K4Li2AlGaP4 in I222, no. 23, at a pressure of 6 GPa by DFT (r2SCAN) → volume 20.1 Å³/atom
aluminium diboride in P6/mmm, no. 191, +2% strain along [1-100], no Poisson relaxation by DFT (LDA) → density of states within about 0.2 eV of the Fermi level 0.121 states/eV per atom, energy relative to the unstrained cell 5.960 meV/atom, uniaxial stress, positive in tension 11.36 GPa
Sc8Ru2ZnHg in I4/mmm, no. 139 by PET-OMat-S (machine-learned potential) → lowest optical phonon at the zone centre (negative if imaginary) 58.18 cm⁻¹
Na4HgP2 in R-3m, no. 166, uniaxial [0001] strain of +0.75% by DFT-PBEsol → electron effective mass 0.22 m_e
Sr2W2N5 in C2/m, no. 12 by PET-OMAD-S (machine-learned potential) → bulk modulus 115 GPa
Mn2HgS2Te in I-4m2, no. 119 by DFT (r2SCAN) (remark: not the ground state) → formation energy -0.59 eV/atom
UPt4B in P6/mmm, no. 191, (11-20) in-plane biaxial strain of +1% by DFT (r2SCAN) (remark: doubtful: the cells may be in different spin or electronic states, so their differences needn't come from the stated change) → magnetic moment 0.44 μB/atom
V3Te2Se4 in Cm, no. 8, uniaxial [010] strain of +2% by r2SCAN+D3(BJ) → lattice constant a 13.66 Å, lattice constant b 3.465 Å, lattice constant c 8.739 Å, density 6.232 g/cm³, mean distance to the nearest neighbour 2.476 Å, shortest distance from Te to its first shell of neighbours 2.545 Å
In4AlN3As2 in Cm, no. 8, uniaxial [010] strain of -2% by DFT (r2SCAN) → calculated band gap 0.00 eV
ZrPt2Se6 in C2/m, no. 12, +2.4% biaxial (001) strain at constant perpendicular cell length by TM → calculated smallest direct gap 0.785 eV
Cd5HgS5Te in P3m1, no. 156, at a pressure of 8 GPa by DFT (r2SCAN) → volume 24.2 Å³/atom
AlHf2NbO8 in I-4m2, no. 119, -2.4% biaxial (001) strain at constant perpendicular cell length by hybrid DFT (HSE06) → mean distance to the nearest neighbour 1.813 Å, shortest distance from O to its first shell of neighbours 1.740 Å, longest distance from O to its first shell of neighbours 1.796 Å
Cs2LiNF6 in Fm-3m, no. 225, at a pressure of 6 GPa by PET-OMat-S (machine-learned potential) → lowest optical phonon at the zone centre (negative if imaginary) -315.1 cm⁻¹
cubic LaCuO3, at a pressure of 4 GPa by DFT (LDA) → volume 10.8 Å³/atom [experimental value: LaCuO3 (P4/mmm) at ambient pressure: volume 11.59 Å³/atom (diffraction)]
Cu2HgSnSSe3 in Aem2, no. 39 by PET-OMat-S (machine-learned potential) → shear modulus (Hill average) 18.28 GPa, Young's modulus (Hill average) 49.10 GPa, highest zone-centre vibration of the computed cell 297.1 cm⁻¹, energy relative to the Cm order 26.05 meV/atom, Poisson's ratio (Hill average) 0.343, longitudinal speed of sound in a polycrystal 3.573 km/s
TiAl7 in Fm-3m, no. 225 by HSEsol → volume 15.8 Å³/atom
Y4S3O4 in Amm2, no. 38 by r2SCAN50 → calculated smallest direct gap 5.879 eV
Zr5Cu2Zn in I4/mmm, no. 139 by PET-OMat-S (machine-learned potential) → volume 19.0 Å³/atom
ε-bismuth sesquioxide by DFT-PBEsol → electron effective mass 0.54 m_e
VPt7Ge2 in I4/mmm by DFT-PBEsol → magnetic moment 0.09 μB/atom
FeTi2S4 in F-43m, no. 216, (111) in-plane biaxial strain of +3% by DFT-PBEsol → density of states within about 0.4 eV of the Fermi level 0.924 states/eV per atom, largest spin moment on one atom 2.564 μB, energy relative to the unstrained cell 13.80 meV/atom, mean in-plane stress, positive in tension 4.424 GPa
Mn2MoN in R3m, no. 160 by PET-OMat-S (machine-learned potential) → elastic Debye temperature 484.6 K
Co7AgCuSn3 in Imm2, no. 44 by MACE-MPA-0 (machine-learned potential) (remark: without LO-TO splitting) → highest zone-center phonon 232 cm-1
LuAlH6 in R-3m, no. 166 by PBEsol+SOC → calculated band gap 1.72 eV